DFT results

Compound & Space group & System & Theory & Result & experiment \\
\hline
ZrS2 & - & 2D sheet & DFT (LDA) & E_form -1.70 eV per atom & - \\
Bi2Se2Te & - & 2D sheet, two layers, parallel, Se over Bi & DFT (LDA) & electron affinity 5.02 eV & - \\
YCl & - & 2D sheet, two layers, parallel, Cl over Cl & DFT (LDA) & work function Φ 5.03 eV & - \\
TaS2 & - & 2D sheet, two layers, parallel, S over S & DFT-PBEsol & mean density of states in a window of roughly ±0.2 eV centred on EF 0.728 states/eV per atom & - \\
orthorhombic AlAg & Pmma, #51 & 3 + 3 superlattice & DFT-r2SCAN & mean atomic volume 16.5 Å³ per atom & AlAg (R-3m): volume = 17.18 Å³/atom (diffraction) \\
Cs2Ca2Br3Cl3 & P-3m1 & 2 + 2 superlattice & DFT-PBE & mean atomic volume 37.7 Å³ per atom & - \\
VSnS4 & P-3m1 & - & PBE+D3(BJ) & mean atomic volume 19.6 Å³ per atom & - \\
Hf2TiSnC2O2 & Pm & 1 + 1 superlattice & LAK & mean density of states in a window of roughly ±0.4 eV centred on EF 0.152 states/eV per atom & - \\